crystal & space group & case & theory & remark & result & experimental value \\
\hline
half-Heusler TiCoSb & F-43m & - & revPBE+D3 & - & bulk modulus 162 GPa & - \\
B$_2$HfO$_5$ & P2$_1$/c & - & r2SCAN & - & formation energy -3.04 eV per atom & - \\
columbite MnNb$_2$O$_6$ & - & - & HSEsol & - & calculated band gap 3.60 eV & - \\
AuCu3-type Pt$_3$Tm & - & - & B3LYP & 4f moments left out & net magnetic moment 0.00 μB per atom & - \\
SmAlO3 & Pnma & - & vdW-DF3-opt2 & - & volume 10.5 Å³ per atom & volume 10.46 Å³/atom (diffraction) \\
CaTaO2N & Pmc21 & on the r2SCAN structure & TASK & - & calculated band gap 2.39 eV & CaTaO2N (orthorhombic perovskite, Pnma): band gap 2.4 eV (powder, diffuse reflectance) \\
AlGeNa & P4/nmm & - & AM05 & - & longitudinal speed of sound 4.59 km/s; transverse speed of sound 2.65 km/s; Debye temperature 316 K & - \\
K$_4$Si$_{23}$ clathrate & - & - & revTPSS & - & formation energy -0.05 eV per atom & - \\
Tl3VS4 & I-43m & on the r2SCAN+rVV10 structure & TASK & - & calculated band gap 2.41 eV & band gap 1.8 eV \\
CsCu$_2$I$_3$ & Cmcm & - & PBE & it relaxed far from the starting structure & calculated least direct gap 2.06 eV & - \\
AlSb & - & - & BLYP & - & calculated band gap 0.88 eV & band gap 1.6 eV (sphalerite, 298 K) \\
witherite (BaCO3) & Pnma & - & rev-vdW-DF2 & - & calculated least direct gap 4.35 eV & - \\
perovskite LaO$_3$Sc & - & structure from r2SCAN relaxation & HSE06 with spin-orbit coupling & - & calculated band gap 5.82 eV & band gap 6.0 eV (onset of optical conductivity) \\
BiTeI & P3m1 & - & r2SCAN & - & cohesive energy 2.35 eV per atom & - \\
MgFe2O4 & Imma & - & PBE+U & - & volume 10.8 Å³ per atom & MgFe2O4 (P4122): volume 9.98 Å³/atom (diffraction) \\
PbCl2-type S$_2$Th & - & - & B3LYP & - & volume 23.6 Å³ per atom & volume 22.25 Å³/atom (diffraction) \\